Computed values

compound, space group, case, method, remark, result, experiment
anatase TiO2, I4_1/amd, +2% isotropic strain within the (100) plane, GGA-PBEsol, -, calculated electronic band gap 2.1 eV, "unstrained TiO2 (anatase, I41/amd): band gap 3.2 eV"
SrSnO3, R-3c, -, r²SCAN, -, calculated electronic band gap 2.6 eV, SrSnO3 (Pnma): band gap 3.93 eV
BaSrNCl, R3m, -, PBEsol+D3(BJ), -, "calculated direct gap Eg,dir 1.392 eV", -
Y3GaAlN5, R3m, -, PBEsol0+SOC, -, "calculated direct gap Eg,dir 3.277 eV", -
YGa3, Pm-3m, -, r²SCAN, -, density of states N(E) averaged over approximately EF ± 0.2 eV 0.384 states/eV per atom; mean carrier speed at the Fermi energy 8.054 10⁵ m/s; ħω_p (directional average) 7.271 eV; directionally averaged resistivity–mean free path product 9.306 10⁻¹⁶ Ω m², -
CaMnF6, R-3m, on the lattice of SrMnF6, LDA+U, -, largest single-site spin moment (m_max) 2.885 μB, -
BaLaCu2As2, P-3m1, -, GGA-PBEsol, -, room-temperature resistivity 76 μΩ cm, -
KMgBN2, I-4m2, -, r²SCAN, -, ρ 1.841 g/cm3; average nearest-neighbor distance ⟨dNN⟩ 1.780 angstrom; length of lattice vector a 4.518 angstrom; lattice constant c 9.034 angstrom; average distance from the K site to its 4 nearest neighbors 2.438 angstrom, -
Sr4BrCl7, Pm, -, PET-OMAD-S+D3(BJ) (machine-learned potential), -, bulk modulus B 26 GPa, -
TiTa2W3N6, P3m1, -, GGA-PBEsol, -, C33 747.2 GPa; C44 166.3 GPa; polycrystalline Poisson's ratio ν (Hill average) 0.263; longitudinal sound speed in the polycrystalline material 6.705 km s⁻¹; vt (polycrystal) 3.804 km s⁻¹; θD^el 581.6 K, -
Al4PAs2Sb, R3m, at a pressure of 6 GPa, GGA-PBEsol, -, average volume per atom 22 A^3/atom, -
MgAgAs-type ScAuSn, -, -, AM05, -, calculated electronic band gap 0.1 eV, -
In6AlP7, R3m, -, r²SCAN, -, average volume per atom 25 A^3/atom, -
V2Nb2CN3, Pmm2, -, r²SCAN, -, ΔHf -1.0 eV/atom, -
Ga5P3Sb2, R3m, +0.8% [11-20] uniaxial strain, HISS, -, "calculated direct gap Eg,dir 0.729 eV; strain energy 0.757 meV atom⁻¹; applied uniaxial stress (σ > 0 for tension) 1.237 GPa", -
Cs2Na2HfTe4, C222, -, r²SCAN, -, average electronic part of the relative permittivity 3.806; long-wavelength index of refraction (isotropic average) 1.951, -
FeTaSe3, P21/m, -, HSE06+D3(BJ), not the ground state, calculated electronic band gap 0.0 eV, -
AlB2-type ScB2, -, +3% [0001] uniaxial strain, HSE, -, density of states N(E) averaged over approximately EF ± 0.2 eV 0.236 states/eV per atom; mean carrier speed at the Fermi energy 7.245 10⁵ m/s; strain energy 10.81 meV atom⁻¹; applied uniaxial stress (σ > 0 for tension) 11.42 GPa, -
L12 Ni3Pd, Pm-3m, -, SevenNet-0 (machine-learned potential), -, longitudinal sound speed in the polycrystalline material 5.121 km s⁻¹; vt (polycrystal) 2.386 km s⁻¹; θD^el 348.8 K, -
Ti2SSeTe2, R3m, -, r2SCAN+rVV10, doubtful: it includes the strain energy of another functional's geometry, ΔHf -1.0 eV/atom, -
La2O2Se, I4/mmm, -0.5% isotropic strain within the (001) plane, GGA-PBEsol, -, average volume per atom 20 A^3/atom, unstrained La2O2Se (P-3m1): volume 20.44 Å³/atom (diffraction)
SnSi9, I-4, -, r²SCAN, -, ΔHf 0.0 eV/atom, -
K3H2F, Immm, at a pressure of 4.5 GPa, SG4, -, average volume per atom 18 A^3/atom, -
cinnabar-type CdTe, -, -1.2% isotropic strain within the (10-10) plane, Stillinger-Weber (force field), without LO-TO splitting, highest Γ-point phonon frequency 144 cm^-1, unstrained CdTe (F-43m): highest zone-centre phonon 141 cm⁻¹ (Raman scattering)
LaInAlSn, Pmmm, -, GGA-PBEsol, without LO-TO splitting, highest Γ-point phonon frequency 204 cm^-1, -
Ag2CdI4, P-42m, -, DD-RSH-CAM, -, "calculated direct gap Eg,dir 3.866 eV", -
hexagonal ZnTe, P6_3mc, +1.2% isotropic strain within the (10-10) plane, HSE, -, "calculated direct gap Eg,dir 2.114 eV", "ZnTe (P63mc): band gap 2.3 eV (nanostructure, micro-photoluminescence of single nanowires at room temperature)"
Mg2LuAg, F-43m, -, r²SCAN, -, C44 46.91 GPa; polycrystalline Poisson's ratio ν (Hill average) 0.298; longitudinal sound speed in the polycrystalline material 3.859 km s⁻¹; vt (polycrystal) 2.072 km s⁻¹; θD^el 248.6 K, -
MgCdZn3S5, R3m, -1% [1-100] uniaxial strain, HSE, -, calculated electronic band gap 2.9 eV, -
Cd3SnS3Se, R3m, -, PET-OMAD-S (machine-learned potential), without LO-TO splitting, highest Γ-point phonon frequency 238 cm^-1, -
Ga5P2As3, I-4m2, -, r2SCAN+D3(BJ), -, ΔHf -0.5 eV/atom, -
Sr4Ti3O10, I4/mmm, -0.8% biaxial strain in the (110) plane, MACE-MPA-0 (machine-learned potential), -, average volume per atom 13 A^3/atom, -